Computed values

1. tetragonal InAlSiS₄ [P4̄2c, tetragonal]: r²SCAN volume 25.2 Å³ per atom
2. matlockite (PbClF): r²SCAN volume 20.4 Å³ per atom [measured: volume = 20.31 Å³/atom (diffraction)]
3. Ti2OF4 [Immm]: r²SCAN theoretical density 3.77 g cm⁻³, E_coh 5.74 eV atom⁻¹, Fermi-level density of states 0.261 per eV per atom
4. elpasolite Cs₂NaInF₆: r²SCAN theoretical density 4.90 g cm⁻³, ΔE vs. competing phases -42 meV/atom, E_coh 4.03 eV atom⁻¹ [measured: density = 4.87 g/cm³ (K2NaCrF6 type, X-ray density)]
5. tetragonal BaMoF₄ [I4/mcm, tetragonal]: r2SCAN+U volume 18.2 Å³ per atom
6. Ba2NiFeO6 [P4/mmm]: r²SCAN maximum local magnetic moment 2.81 μ_B, spontaneous magnetization 0.49 T, magnitude of the spin polarisation P at the Fermi energy 50 %, energy advantage of parallel spin alignment over the best alternative arrangement 54.6 meV per magnetic atom
7. tetragonal PbBi₂O₄ [I4/mmm, tetragonal]: r2SCAN+rVV10 volume 17.8 Å³ per atom
8. rhombohedral Sc(HF₂)F₂ [R3, rhombohedral]: HSE06 calculated direct gap E_g^dir 9.21 eV
9. TiWBr6 [P42/m]: r2SCAN+U+rVV10 E_f -1.01 eV atom⁻¹
10. rhombohedral Li₈HfO₆ [R3̄, rhombohedral]: r²SCAN theoretical density 4.17 g cm⁻³, E_coh 4.80 eV atom⁻¹
11. Sr3Dy2O6 [R-3c]: HSE06 E_f -3.08 eV atom⁻¹
12. perovskite LuGaO₃ [Pnma, orthorhombic]: LDA, of the electrons alone, at long wavelengths refractive index (RI) 2.137, birefringence magnitude 0.039
13. rhombohedral SrMg(CO₃)₂ [R32, rhombohedral]: r²SCAN magnetic moment 0.00 Bohr magnetons per atom
14. cubic BiPtSe [P2₁3, cubic]: r²SCAN volume 22.9 Å³ per atom
15. tetragonal Zr₂Mn [I4/mcm, tetragonal]: PBE magnetic moment 0.00 Bohr magnetons per atom
16. orthorhombic Li₂BeS₂ [Ibam, orthorhombic]: r2SCAN+rVV10 volume 14.6 Å³ per atom